GGA-PBEsol run on (100) Zr4NbN4 surface [I4/m, tetragonal], film thickness 3.5 Å finished: electron work function = 2.94 eV
DFT-LDA run on (11-20) Sc2SeS surface [P63/mmc, hexagonal], film thickness 9.2 Å finished: electron work function = 3.36 eV
HSE12s run on (110) CaMgYZn surface [P4mm, tetragonal], film thickness 5.0 Å finished: electron work function = 3.03 eV
SOGGA run on (101) CoPt5 surface [P4/mmm, tetragonal], film thickness 10.6 Å finished: electron work function = 5.20 eV
DFT-LDA run on YAl [Cmcm], (001) surface, 8.8 Å film finished: electron work function = 3.66 eV
HSE run on (101) CoGe2 surface [I4/mcm, tetragonal], film thickness 3.8 Å finished: electron work function = 4.75 eV
r²SCAN run on (001) MnIr4 surface [I4/m, tetragonal], film thickness 5.7 Å (remark: not the ground state) finished: electron work function = 5.19 eV
optB88-vdW run on (001) triclinic IrTe2 surface [P-1, triclinic], film thickness 8.5 Å finished: electron work function = 5.07 eV; vs experimental value: IrTe2 (P-3m1): work function 5.3 eV (single crystal, (001) face, 298 K, photoemission secondary-electron edge)